DFT results

MACE-MPA-0 (machine-learned potential) gives cubic V7Ge [Pm-3] a cell volume per atom of 13 A^3/atom. HSE03 predicts that orthorhombic ZrHf3C4 [Cmmm] has a cell volume per atom of 13 A^3/atom. PET-OMAD-S (machine-learned potential) predicts that tetragonal AlGaPN [I-4m2] has a cell volume per atom of 13 A^3/atom. r2SCAN+SOC gives trigonal Ta2W3C2N3 [P3m1] a cell volume per atom of 11 A^3/atom. LDA gives tetragonal KAuSe2 [P4/mbm] a cell volume per atom of 25 A^3/atom. Experimentally, it has a volume of 27.16 Å³/atom (diffraction). PBEsol gives orthorhombic AlBN2 [Pmc2_1] (P = 4 GPa) a cell volume per atom of 8 A^3/atom. BEEF-vdW gives monoclinic In5Cl2Br3 [C2/m] a cell volume per atom of 38 A^3/atom. PBEsol predicts that hexagonal Nb4InZnC2 [P-6m2] has a cell volume per atom of 15 A^3/atom. rMS-RPBEl gives rhombohedral InGa3BBi5 [R3m] a cell volume per atom of 32 A^3/atom. optB88-vdW gives tetragonal K2AlF5 (potassium pentafluoroaluminate) [P4/mmm] a cell volume per atom of 16 A^3/atom. Measurements on it find a volume of 16.45 Å³/atom (diffraction). LDA predicts that tetragonal Cs2Li4BrCl5 [I-42m] has a cell volume per atom of 24 A^3/atom. rigid-ion Morse (force field) gives ilmenite-type calcium stannate a cell volume per atom of 13 A^3/atom. In the lab, CaSnO3 (R-3) shows a volume of 13.29 Å³/atom (diffraction). PET-MAD-S 1.6 (machine-learned potential) gives anti-La2O3-type Mg3Sb2 a cell volume per atom of 26 A^3/atom. As measured, Mg3Sb2 (P-3m1) has a volume of 26.18 Å³/atom (diffraction). r2SCAN+D3(BJ)-ATM gives N2S3O2 [C2/c] (at 6 GPa) a cell volume per atom of 14 A^3/atom. LDA gives ZrNiCuAl [P-3m1] a cell volume per atom of 14 A^3/atom. PBEsol predicts that monoclinic SrCa4S5 [C2/m] has a cell volume per atom of 23 A^3/atom. r²SCAN gives γ-TaNO (under biaxial strain of +2.4% in the (100) plane) a cell volume per atom of 14 A^3/atom. Experimentally, unstrained TaNO (C2/m) has a volume of 13.51 Å³/atom (diffraction). PBEsol predicts that trigonal Ga3PSb2 [P3m1] (P = 0.5 GPa) has a cell volume per atom of 25 A^3/atom. LDA predicts that orthorhombic GaAl2Sb3 [Imm2] has a cell volume per atom of 28 A^3/atom. PET-OMat-S (machine-learned potential) gives hexagonal CsBr (cesium bromide) [P6_3/mmc] a cell volume per atom of 50 A^3/atom. HSEsol gives orthorhombic Zr4CN [Cmmm] (under biaxial strain of +1% in the (010) plane) a cell volume per atom of 16 A^3/atom. HSE06+D3(BJ) predicts that NbW2S4Te2 [Cm] (at 1.5 GPa) has a cell volume per atom of 19 A^3/atom. optB86b-vdW gives orthorhombic Mo2IrNi [Pmm2] a cell volume per atom of 14 A^3/atom. optB88-vdW gives orthorhombic Cu6SnTeSe4S4 [Imm2] a cell volume per atom of 22 A^3/atom.